First-principles data

| Compound | Symmetry | System | Functional | Remark | Result | experiment |
|---|---|---|---|---|---|---|
| hexagonal SrAlGe | #187 | (11-20) facet, 12.9 Å thick film | DFT-PBEsol | - | electron work function 3.80 eV | - |
| monoclinic Zn2InAl3O8 | #8 | - | DFT-PBE | doubtful | hole effective mass m_h* harmonically averaged over directions 2.026 m₀ | - |
| epsilon-FeSi | P213 | (001) surface, 8.8 Å film | DFT-PBEsol | doubtful | electron work function 4.65 eV | - |
| wolfram (W) | - | (110) facet, 9.0 Å thick film | optB88-vdW | - | computed VBM–CBM gap 0.00 eV | bulk W (Im-3m): band gap = 0 eV (a metal, no gap) |
| hexagonal MoSSe | #186 | 2D sheet, 2 monolayers | HSE06@PBE | doubtful | ionisation energy 4.62 eV | - |
| C15 NbCo2 | - | - | optB88-vdW | - | DOS within ~0.4 eV of E_F 1.592 states/eV per atom; largest atomic spin magnetic moment 0.001 Bohr magnetons | - |
| PbGeCl4 | Pmn21 | - | DFT-PBE | - | cell volume per atom 32.7 Å³ per atom | - |
| ThGeSe | I4/mmm | neutral Ge-on-Se antisite, 30-atom cell | DFT-PBEsol | doubtful | DOS within ~0.4 eV of E_F 0.301 states/eV per atom | - |